Formula & Symmetry & experiment & Theory & Remark & Result \\
\hline
defect chalcopyrite ZnGa$_{2}$Te$_{4}$ & - & ZnGa2Te4 (alloy, I-42m): bulk modulus 39.8 GPa (295 K, diamond-anvil X-ray diffraction to 12.1 GPa) & r2SCAN+rVV10 & - & pressure derivative of the band gap -88.6 meV/GPa; calculated ∂E$_{g}$/∂(ln V) 3.30 eV; bulk modulus (K) 37.3 GPa \\
LiErO$_{2}$ & I4$_{1}$/amd & - & r²SCAN & 4f levels left out & pressure derivative of the band gap 112 meV/GPa; calculated ∂E$_{g}$/∂(ln V) -10.4 eV; calculated volume deformation potential of the minimum direct band gap -9.52 eV; bulk modulus (K) 92.6 GPa \\
AgCuIn$_{2}$Se$_{4}$ & I$\bar{4}$ & - & r2SCAN+rVV10 & - & pressure derivative of the band gap 36.1 meV/GPa; calculated ∂E$_{g}$/∂(ln V) -2.14 eV; calculated volume deformation potential of the minimum direct band gap -2.14 eV; bulk modulus (K) 59.4 GPa \\
RhP$_{3}$O$_{9}$ & P$\bar{1}$ & - & r²SCAN & - & pressure derivative of the band gap 12.0 meV/GPa; calculated ∂E$_{g}$/∂(ln V) -0.28 eV; calculated volume deformation potential of the minimum direct band gap 0.00 eV; bulk modulus (K) 23.3 GPa \\
Ba$_{3}$In$_{2}$Sb$_{4}$ & Pnnm & - & r2SCAN+rVV10 & - & pressure derivative of the band gap 11.1 meV/GPa; calculated ∂E$_{g}$/∂(ln V) -0.34 eV; calculated volume deformation potential of the minimum direct band gap -0.34 eV; bulk modulus (K) 30.6 GPa \\
Ni$_{5}$SnO$_{4}$(BO$_{3}$)$_{2}$ & Pnma & - & r2SCAN+U & - & pressure derivative of the band gap 18.2 meV/GPa; calculated ∂E$_{g}$/∂(ln V) -3.26 eV; d ln μ/d ln V of the magnetic moment μ 0.04; bulk modulus (K) 179 GPa \\
C10H2Ag4O8 & P21/c & - & r2SCAN+rVV10 & - & pressure derivative of the band gap -67.4 meV/GPa; calculated ∂E$_{g}$/∂(ln V) 1.76 eV; calculated volume deformation potential of the minimum direct band gap 0.35 eV; bulk modulus (K) 26.1 GPa \\
Cs$_{3}$FeSe$_{3}$ & Cmce & - & r2SCAN+rVV10 & - & pressure derivative of the band gap -16.7 meV/GPa; calculated ∂E$_{g}$/∂(ln V) 0.29 eV; calculated volume deformation potential of the minimum direct band gap 0.29 eV; d ln μ/d ln V of the magnetic moment μ 0.13; bulk modulus (K) 17.3 GPa \\
K2Na2Eu4Ta2O13 & C2/c & - & r²SCAN & - & pressure derivative of the band gap 5.5 meV/GPa; calculated ∂E$_{g}$/∂(ln V) -0.48 eV; calculated volume deformation potential of the minimum direct band gap -0.51 eV; d ln μ/d ln V of the magnetic moment μ 0.11; bulk modulus (K) 87.6 GPa \\
HfP2O7 & Pnnm & - & r²SCAN & - & pressure derivative of the band gap 42.8 meV/GPa; calculated ∂E$_{g}$/∂(ln V) -6.74 eV; calculated volume deformation potential of the minimum direct band gap -6.74 eV; bulk modulus (K) 157 GPa \\
AgCo$_{2}$F$_{6}$ & P$\bar{1}$ & - & r2SCAN+U & - & pressure derivative of the band gap 16.1 meV/GPa; calculated ∂E$_{g}$/∂(ln V) -1.12 eV; calculated volume deformation potential of the minimum direct band gap -1.73 eV; d ln μ/d ln V of the magnetic moment μ 0.04; bulk modulus (K) 69.6 GPa \\
Th$_{3}$N$_{4}$ & R$\bar{3}$m & - & r²SCAN & - & pressure derivative of the band gap -18.5 meV/GPa; calculated ∂E$_{g}$/∂(ln V) 2.70 eV; calculated volume deformation potential of the minimum direct band gap 0.97 eV; bulk modulus (K) 146 GPa \\
RbGaS$_{2}$ & C2/c & - & r2SCAN+rVV10 & - & pressure derivative of the band gap 119 meV/GPa; calculated ∂E$_{g}$/∂(ln V) -4.11 eV; calculated volume deformation potential of the minimum direct band gap -4.11 eV; bulk modulus (K) 34.6 GPa \\
KNaGdNbO5 & P4/nmm & - & r²SCAN & - & pressure derivative of the band gap 3.4 meV/GPa; calculated ∂E$_{g}$/∂(ln V) -0.28 eV; calculated volume deformation potential of the minimum direct band gap -0.29 eV; d ln μ/d ln V of the magnetic moment μ 0.02; bulk modulus (K) 84.2 GPa \\
C$_{4}$H$_{11}$NO$_{2}$ & P2$_{1}$/c & - & r2SCAN+rVV10 & - & pressure derivative of the band gap 160 meV/GPa; calculated ∂E$_{g}$/∂(ln V) -2.10 eV; calculated volume deformation potential of the minimum direct band gap -2.10 eV; bulk modulus (K) 13.2 GPa \\
HfSiTe4 & Cmc21 & - & r2SCAN+rVV10 & - & pressure derivative of the band gap -82.2 meV/GPa; calculated ∂E$_{g}$/∂(ln V) 2.21 eV; calculated volume deformation potential of the minimum direct band gap 2.99 eV; bulk modulus (K) 26.8 GPa \\